First-principles data

1. KH₂N (space group P2₁2₁2): r²SCAN+D4 calculated widest gap near the Fermi level 2.944 eV, calculated gap between filled and empty levels 2.944 eV
2. geikielite (magnesium titanium trioxide) (space group R-3): HSE06 hybrid DFT calculated widest gap near the Fermi level 5.296 eV, calculated gap between filled and empty levels 5.296 eV; vs experimental value: band gap = 3.7 eV (298 K)
3. SrZrTeO₆ (space group P312), neutral oxygen vacancy defect (VO), calculated in a cell of 27 atoms: rSCAN calculated widest gap near the Fermi level 2.581 eV, calculated gap between filled and empty levels 2.581 eV
4. MgZnMo2N4 (space group P-3m1), O substituting for N (next to 3 Mg and 3 Mo), 1 in 16: HSE06 hybrid DFT calculated widest gap near the Fermi level 1.049 eV, calculated gap between filled and empty levels 0.000 eV
5. zinc metagermanate (space group Pnma): DFT-LDA calculated widest gap near the Fermi level 2.027 eV, calculated gap between filled and empty levels 2.027 eV
6. LiAg₃Br₄ (space group I-42m), cadmium-for-lithium substitution (CdLi), on 1 of 4 sublattice sites: HSE06 hybrid DFT calculated widest gap near the Fermi level 2.551 eV, calculated gap between filled and empty levels 0.000 eV
7. stannite copper cadmium tin sulphide (space group I-42m): PBE0-1/3 (remark: doubtful) calculated widest gap near the Fermi level 2.574 eV; vs experimental value: band gap = 1.37 eV
8. ordered SnS₀.₅Se₁.₅ (space group P3m1): PBEsol+D3(BJ) calculated widest gap near the Fermi level 0.640 eV, calculated gap between filled and empty levels 0.640 eV
9. ordered Mg₀.₂₅Zn₀.₇₅O (space group Cc), gallium-for-zinc substitution (GaZn) (site 3 of 3), on 1 of 12 sublattice sites: HSE06 hybrid DFT calculated widest gap near the Fermi level 2.725 eV, calculated gap between filled and empty levels 0.000 eV; vs experimental value: Mg0.25Zn0.75O (alloy, P63mc): band gap = 3.83 eV (film, optical absorption)
10. ThFeH6 (space group R-3m), neutral Fe-on-Th antisite, 32-atom cell: DD-r²SCANH calculated widest gap near the Fermi level 1.625 eV, calculated gap between filled and empty levels 1.625 eV, net spin moment of the cell 4 μB, largest spin moment on one atom 3.471 μB
11. In₅Ga₂As₇ (space group P1): HISS calculated widest gap near the Fermi level 0.842 eV, calculated gap between filled and empty levels 0.842 eV
12. MnB2TiO6 (space group R-3), Al substituting for B, 25% Al: r²SCANh calculated widest gap near the Fermi level 2.737 eV, calculated gap between filled and empty levels 2.737 eV, net spin moment of the cell 10 μB, largest spin moment on one atom 4.446 μB